Calculated properties

* Li₂MnCoAs₂ [P-4m2], -2.4% biaxial strain in the (001) plane: DFT-PBE net magnetic moment μ 0.37 Bohr magnetons per atom
* AgRu₃ [Pm-3m], on the lattice of Ru3Rh: DFT-PBEsol net magnetic moment μ 0.34 Bohr magnetons per atom
* tetrataenite (FeNi): DFT (r2SCAN) net magnetic moment μ 1.76 Bohr magnetons per atom [lab value: Fe0.5Ni0.5 (alloy, Fm-3m): saturation moment per atom 1.65 μB (magnetisation)]
* CuGaSn₂O₆ [Pmm2]: HSE03 net magnetic moment μ 0.01 Bohr magnetons per atom
* TiNbO₄ [P-4m2], at 1.5 GPa: optB88-vdW net magnetic moment μ 0.15 Bohr magnetons per atom
* BaFeO₃ [Pm-3m], spins alternating (110) planes: hybrid DFT (HSE06) net magnetic moment μ 0.04 Bohr magnetons per atom [lab value: BaFeO3 (cubic perovskite, Pm-3m): saturation moment per atom 0.7 μB (powder, in a saturating field, magnetisation)]
* ScGd [Pm-3m], on the lattice of AgGd: DFT-PBEsol net magnetic moment μ 3.62 Bohr magnetons per atom
* Bi2RuFeO6 [C2/m], at 4.5 GPa: HSE03 net magnetic moment μ 0.60 Bohr magnetons per atom
* B2 NiMn [Pm-3m], -3% uniaxial strain along [111]: PW91 net magnetic moment μ 2.15 Bohr magnetons per atom
* Cr2SbO5 [I41/amd]: DFT (r2SCAN) net magnetic moment μ 0.85 Bohr magnetons per atom
* K₂Na₄Mn₃O₆ [C2/c]: PBE+U net magnetic moment μ 0.00 Bohr magnetons per atom
* Fe₂CoCu [P4/mmm]: DFT-PBEsol net magnetic moment μ 1.65 Bohr magnetons per atom